{"compound": "trigonal GeSi3", "space_group": "P3m1", "system": "-3% isotropic strain within the (0001) plane", "method": "r2SCAN", "average volume per atom [Å³ per atom]": 19.6}
{"compound": "orthorhombic silicon carbide", "space_group": "Pmma", "system": "at a pressure of 8 GPa", "method": "r2SCAN", "average volume per atom [Å³ per atom]": 10.1, "experiment": "SiC (24-layer polytype, R3m) at ambient pressure: volume 10.37 Å³/atom (diffraction)"}
{"compound": "LaYSc2O6", "space_group": "Fm-3m", "method": "PBEsol", "average volume per atom [Å³ per atom]": 12.8}
{"compound": "orthorhombic ScPb2NbO6", "space_group": "Amm2", "method": "PBEsol", "average volume per atom [Å³ per atom]": 13.7}
{"compound": "4H-Ge", "space_group": "P63/mmc", "system": "at 1.5 GPa", "method": "PBE", "average volume per atom [Å³ per atom]": 23.4, "experiment": "Ge (Fd-3m) at ambient pressure: volume 22.63 Å³/atom (diffraction)"}
{"compound": "Li3As", "space_group": "P63/mmc", "method": "vdW-DF2", "average volume per atom [Å³ per atom]": 17.1, "experiment": "volume 16.27 Å³/atom (diffraction)"}
{"compound": "orthorhombic BaSrZr2O6", "space_group": "Imm2", "method": "rigid-ion Morse (force field)", "average volume per atom [Å³ per atom]": 14.5}
{"compound": "tetragonal calcium lanthanum sulfide", "space_group": "I-42d", "method": "r2SCAN", "average volume per atom [Å³ per atom]": 23.6}
{"compound": "rhombohedral KLiO8Br2", "space_group": "R-3m", "system": "at a pressure of 5 GPa", "method": "PET-MAD-S 1.6 (machine-learned potential)", "average volume per atom [Å³ per atom]": 12.6}
{"compound": "NaMgF3", "space_group": "Pnma", "method": "PBE+D3", "average volume per atom [Å³ per atom]": 11.8, "experiment": "volume 11.20 Å³/atom (175 K, diffraction)"}
{"compound": "monoclinic Mg3Zn5O8", "space_group": "Pm", "system": "+2% uniaxial deformation along [001]", "method": "rigid-ion Morse (force field)", "average volume per atom [Å³ per atom]": 11.9}
{"compound": "rhombohedral rubidium hexafluoroarsenate", "space_group": "R-3", "method": "PET-MAD-S 1.6 (machine-learned potential)", "average volume per atom [Å³ per atom]": 15.0}
{"compound": "orthorhombic iodine", "space_group": "Fmmm", "method": "r²SCAN+D3(BJ)", "average volume per atom [Å³ per atom]": 42.0, "experiment": "I (Cmce): volume 41.15 Å³/atom (100 K, diffraction)"}
{"compound": "tetragonal TaNbS5", "space_group": "I4mm", "system": "at a pressure of 3 GPa", "method": "PET-OMAD-S (machine-learned potential)", "average volume per atom [Å³ per atom]": 31.4}
{"compound": "tetragonal Hg2In", "space_group": "I4/mmm", "method": "PBEsol", "average volume per atom [Å³ per atom]": 24.2}
{"compound": "hexagonal RbNiI3", "space_group": "P6_3/mmc", "method": "PBE", "average volume per atom [Å³ per atom]": 38.2}